Simulation summary

formula  space group  case  theory  remark  result  lab value
SnPbCd2Zn4Te8  Pm, #6  (010) in-plane biaxial strain of -1.2%  PBE  -  energy relative to the unstrained cell 1.496 meV/atom; mean in-plane stress, positive in tension -0.520 GPa  -
TaAl  P4/mmm, #123  [001] axis strained uniaxially by +1%  PBE  -  volume 17 Å³ per atom  -
Cu3VSe2S2  Cmm2, #35  (010) in-plane biaxial strain of -1.2%  r2SCAN  -  mean electron mass 1.57 electron masses  -
tetragonal SiS2  I-42d, #122  -  PBE  without LO-TO splitting  top optical phonon 526 cm⁻¹  SiS2 (bulk chain structure of edge-sharing tetrahedra, Ibam): highest zone-centre phonon = 630 cm⁻¹ (Raman)
HfO2  P42/nmc  +1.5% biaxial strain in the (001) plane  HSE06@PBE  -  computed band gap 6.3 eV  unstrained HfO2 (phase not stated): band gap = 5.8 eV (approximate value)
Mg2LuB6  Cmmm, #65  -  PET-OMat-S (machine-learned potential)  -  volume 10 Å³ per atom  -
In2AlSb3  C2221, #20  with the lattice vectors of Ga2AlSb3  PET-OMAD-S+D3(BJ) (machine-learned potential)  -  shear modulus (Hill average) 19.67 GPa; Young's modulus (Hill average) 43.81 GPa; Poisson's ratio (Hill average) 0.114; longitudinal speed of sound in a polycrystal 2.697 km/s; transverse speed of sound in a polycrystal 1.781 km/s; elastic Debye temperature 191.7 K  -
ZrReS2Te2  P-6m2, #187  -  LDA  -  net moment 0.0 μB per atom  -
osbornite (TiN)  -  (001) in-plane biaxial strain of -3%  PBE  -  density of states within about 0.2 eV of the Fermi level 0.398 states/eV per atom; mean Fermi velocity 7.345 10⁵ m/s; energy relative to the unstrained cell 40.71 meV/atom; mean in-plane stress, positive in tension -23.84 GPa  -
La3Os4Fe4B6  Fmm2, #42  -  SevenNet-0 (machine-learned potential)  without LO-TO splitting  top optical phonon 604 cm⁻¹  -
TaNbCN  P3m1, #156  -  r2SCAN  -  lowest optical phonon at the zone centre (negative if imaginary) 102.6 cm⁻¹  -
MoSTe  R3m, #160  -  GW (G0W0 from PBEsol)  -  computed smallest direct gap 1.892 eV  -